DFT results

* Sn3S2O4, two-dimensional structure: PBEsol electron affinity 4.69 eV
* LuOBiS2 in P4/nmm, sheet, 2 layers: r2SCAN+D3(BJ) electron affinity 4.13 eV
* Ti2CO2 in I-4m2, two-dimensional structure, 2 layers: PBE+D3(BJ) electron affinity 5.71 eV
* CdCl2 in R-3m, two-dimensional structure, 1 layer: HSE06@PBE electron affinity 3.70 eV
* alpha-GeS, two-dimensional structure, 2 layers: PBE electron affinity 3.30 eV [experiment: GeS (Pnma): electron affinity = 4.11 eV (photoemission ionisation energy minus band gap)]
* ordered Sn0.25Ge0.75(11-20) surface in P3m1, 6.2 Å film, hydrogen-capped: PBE electron affinity 3.17 eV
* orthorhombic CaTiO3(100) surface, 8.2 Å film: PBEsol electron affinity 4.03 eV
* CuH(10-10) surface in P63mc, 12.2 Å film: PBE+D3 electron affinity 3.84 eV